DFT results

* CuIn2AsS2 (I-4m2), (100) surface, 8.1 Å film: HSE12 calculated smallest direct gap 0.906 eV
* SbSeCl (P63mc), sheet, 1 layer: GW (G₀W₀@HSE06) calculated smallest direct gap 3.271 eV
* HgTlCl, (100) film, ~9 Å thick, indexed on the ordered crystal's axes: HISS calculated smallest direct gap 2.188 eV
* In₂Ga₂BAs₅ (R3m, #160), (112̄0) surface, thickness t = 4.0 Å: LDA calculated smallest direct gap 1.555 eV
* RbCaCl₃ (I4/mcm, #140), (100) surface, thickness t = 3.7 Å: r2SCAN calculated smallest direct gap 5.195 eV
* CaGe₂As₂ (R3̄m, #166), sheet, number of layers: 2: LDA (VWN) (remark: doubtful: the gap is so narrow that the bands may be crossed or inverted) calculated smallest direct gap 0.209 eV
* NaLiZnSe₂ (C2/m, #12): optB88-vdW calculated smallest direct gap 1.683 eV
* MgRuO₄ (P2/c, #13), (001) surface, thickness t = 12.6 Å: HSE06 (remark: doubtful) calculated smallest direct gap 0.461 eV
* Mg3SSe2 (Immm), (100) surface, 3.8 Å film: r2SCAN calculated smallest direct gap 2.638 eV
* KCNSe (P2₁/c, #14), (010) surface, thickness t = 11.2 Å: HSE12 calculated smallest direct gap 4.919 eV
* Ga2Al3Sb5 (I-4m2), (100) surface, 8.7 Å film: BEEF-vdW calculated smallest direct gap 0.800 eV
* RbAuC₂ (P4/mmm, #123), (110) surface, thickness t = 15.8 Å: HSE06 calculated smallest direct gap 2.967 eV
* Rb₃HCl₂, (11-20) film, roughly 9 Å in thickness, a {110} face of the cubic parent, outermost rubidium substituted with thallium: HSE06 calculated smallest direct gap 3.722 eV
* Ba₂CdTeO₆ (Fm3̄m, #225): HSE06 calculated smallest direct gap 2.964 eV; vs experimental value: Ba2CdTeO6 (I4/m): band gap = 3.3 eV (powder, diffuse reflectance)
* RbAuTe (P6₃/mmc, #194), (112̄0) surface, thickness t = 9.4 Å: HSE12s calculated smallest direct gap 2.548 eV
* Al₂CS (I4̄2d, #122), (110) surface, thickness t = 7.1 Å: PBEsol calculated smallest direct gap 1.526 eV
* Ca₄BiTe₂Br (I4/mmm, #139), (100) surface, thickness t = 6.3 Å: GAM calculated smallest direct gap 1.466 eV
* SnSSe (C2/c), sheet, 2 layers: LDA calculated smallest direct gap 1.116 eV
* TlAsTe₂ (R3m, #160), (112̄0) surface, thickness t = 8.3 Å: HSE06 calculated smallest direct gap 1.456 eV
* RbNa4I5 (C2/m): r2SCAN+rVV10 calculated smallest direct gap 4.299 eV
* InGaAl₃Sb₅ (Imm2, #44), (010) surface, thickness t = 6.6 Å: LDA (remark: doubtful: the gap is so narrow that the bands may be crossed or inverted) calculated smallest direct gap 0.371 eV
* CuIrS₂ (P2₁/m, #11), (100) surface, thickness t = 11.8 Å: HSE12 calculated smallest direct gap 2.254 eV
* SrAg₂S₂ (P3̄m1, #164), (0001) surface, thickness t = 13.8 Å: LAK calculated smallest direct gap 1.521 eV
* InGa₂AlP₄ (P3m1, #156): PBEsol+D3(BJ) calculated smallest direct gap 1.015 eV